formula, space group, system, theory, remark, atomic volume [A^3/atom], observed
Nb2WIrO8, Cmm2, -, PBE, -, 11.6, -
HfZr2TiO8, I-4, biaxially strained by +1% in the (001) plane, r2SCAN, -, 11.1, -
ordered Ta0.25Nb0.75P, C2, +1.5% strain applied along the [100] axis, r2SCAN, -, 16.0, -
Ca3SbN, Pm-3m, +1% strain applied along the [110] axis, PET-OMat-S (machine-learned potential), -, 23.3, unstrained Ca3SbN (Pm-3m): volume = 22.87 Å³/atom (diffraction)
ScAl2B3N6, Amm2, -, PBE+D3(BJ), -, 9.3, -
LaTi2TaO8, I-4m2, -, MACE-MPA-0 (machine-learned potential), -, 13.5, -
B2 NiMn, -, -, PET-OMat-S (machine-learned potential), -, 12.4, volume = 13.23 Å³/atom (diffraction)
NiMnSb, I-4m2, -, LDA, not the ground state, 15.9, NiMnSb (F-43m): volume = 17.29 Å³/atom (diffraction)
Hf2ZrGeO8, P-4m2, at 1.5 GPa, PET-OMat-S (machine-learned potential), -, 11.1, -
CuCoOSe, R3m, -, PBEsol, -, 13.8, -
Al2AsSb, P3m1, -, PBE, -, 26.9, -
Hf2TiN3, P2/m, -, PET-OMAD-S (machine-learned potential), -, 10.7, -
Rb4Au7Sn2, R-3m, +1.5% biaxial strain in the (11-20) plane, PBE, -, 32.2, unstrained Rb4Au7Sn2 (R-3m): volume = 29.88 Å³/atom (diffraction)
HgZnS2, R3m, -, PBE, -, 23.4, -
VAl3O6, R3, biaxially strained by -1% in the (0001) plane, PBE, -, 9.1, -
TaNbB2, Amm2, +1% uniaxial strain along [100], PBEsol, -, 11.2, -
RuCoNi, C2/m, -, PBEsol, -, 11.4, -
Al2TaNbO8, Pnc2, -, r2SCAN, -, 10.0, -
TaPtSe4, P2/m, -, rVV10, -, 23.5, -
Sc, Fm-3m, -, PET-OMAD-S (machine-learned potential), -, 23.6, volume = 23.41 Å³/atom (diffraction)
La2ScAlO6, P4/mmm, -, MACE-MPA-0 (machine-learned potential), -, 12.3, -
BST50, Amm2, biaxially strained by +3% in the (001) plane, r2SCAN, -, 13.0, -
Li3TaSe2Te2, Cm, -, PBEsol, -, 32.3, -
mercurous chloride, I4/mmm, biaxially strained by +2% in the (100) plane, rev-vdW-DF2, -, 27.7, unstrained HgCl (I4/mmm): volume = 27.35 Å³/atom (diffraction)